DFT results

Q: What does GFN1-xTB (tight binding) give for ordered Ge0.5Si0.5C in P-6m2, #187 (at 6 GPa)?
A: The volume per atom is 14.8 Å3/atom.

Task: estimate the r²SCAN result for BaSr5O6 in P-62m, #189.
Answer: volume per atom 17.5 Å3/atom

Q: What does PET-MAD-S 1.6+D3(BJ) (machine-learned potential) give for cotunnite hafnium oxide?
A: The volume per atom is 9.8 Å3/atom.
In the lab, HfO2 (P21/c) shows a volume of 11.53 Å³/atom (diffraction).

Q: What does SevenNet-0 (machine-learned potential) give for H4ZnO2Br2 in C2/m, #12?
A: The volume per atom is 15.8 Å3/atom.
When H4ZnO2Br2 (Immm) is measured, the volume is 15.95 Å³/atom (diffraction).

Task: estimate the HSE result for HfScTa2Ga2 in Imma, #74.
Answer: volume per atom 19.1 Å3/atom

Q: What does SevenNet-l3i5 (machine-learned potential) give for gallium tantalate (GaTaO4) in Cmmm, #65 (uniaxial strain ε = +2% along [010])?
A: The volume per atom is 11.5 Å3/atom.

Task: estimate the GGA-PBEsol result for Ti2AlN in P63/mmc (+2% uniaxial strain along [1-100]).
Answer: volume per atom 13.0 Å3/atom

Q: What does optPBE-vdW give for In4BiN3 in P-43m?
A: The volume per atom is 21.0 Å3/atom.

Q: What does r²SCAN+D3(BJ) give for AlB2-type TiB2 in P6/mmm?
A: The volume per atom is 8.4 Å3/atom.
In the lab, TiB2 (P6/mmm) shows a volume of 8.55 Å³/atom (diffraction).

Q: What does SG4 give for TiNiCuSi2 in I-4m2?
A: The volume per atom is 12.9 Å3/atom.

Q: What does HSE give for Sc2Pd2CuAu in Amm2, #38?
A: The volume per atom is 17.0 Å3/atom.

Q: What does SCAN give for HfNH in F-43m, #216?
A: The volume per atom is 10.0 Å3/atom.

Task: estimate the DFT-LDA result for NiPdSi4 in P4/mmm, #123.
Answer: volume per atom 14.2 Å3/atom

Task: estimate the GGA-PBEsol result for Y2NiZnSi2 in Pmm2 (at 5 GPa) (remark: doubtful: it relaxed to a cell whose proportions differ from the given one's by over 8%).
Answer: volume per atom 17.2 Å3/atom

Task: estimate the GFN1-xTB (tight binding) result for ordered GaP0.5As0.5 in C2/m, #12.
Answer: volume per atom 24.4 Å3/atom

Task: estimate the PET-OMAD-S (machine-learned potential) result for Be4CdS5 in I-4m2, #119.
Answer: volume per atom 15.9 Å3/atom

Task: estimate the GGA-PBEsol result for Nb2IrPt5 in I4/mmm, #139 (uniaxial strain ε = -1% along [100]).
Answer: volume per atom 15.2 Å3/atom

Q: What does PET-OMat-S (machine-learned potential) give for Co2Si3 in P-3m1, #164?
A: The volume per atom is 12.0 Å3/atom.

Q: What does r²SCAN give for In2GaAlP4 in P3m1, #156 (at 8 GPa)?
A: The volume per atom is 21.1 Å3/atom.

Task: estimate the HSE03 result for RbK4AuP2 in R-3m, #166.
Answer: volume per atom 31.2 Å3/atom

Task: estimate the rSCAN result for TiRu4Zn2Ge in P4/mmm, #123.
Answer: volume per atom 13.6 Å3/atom

Q: What does MACE-MPA-0 (machine-learned potential) give for Ba5Bi2O2 in P4/mmm, #123?
A: The volume per atom is 35.5 Å3/atom.

Q: What does GGA-PBEsol give for InGaAsSb in Pmm2 (-4.5% uniaxial strain along [100])?
A: The volume per atom is 27.8 Å3/atom.

Task: estimate the HISS result for BaIn2PbO6 in R-3, #148.
Answer: volume per atom 17.1 Å3/atom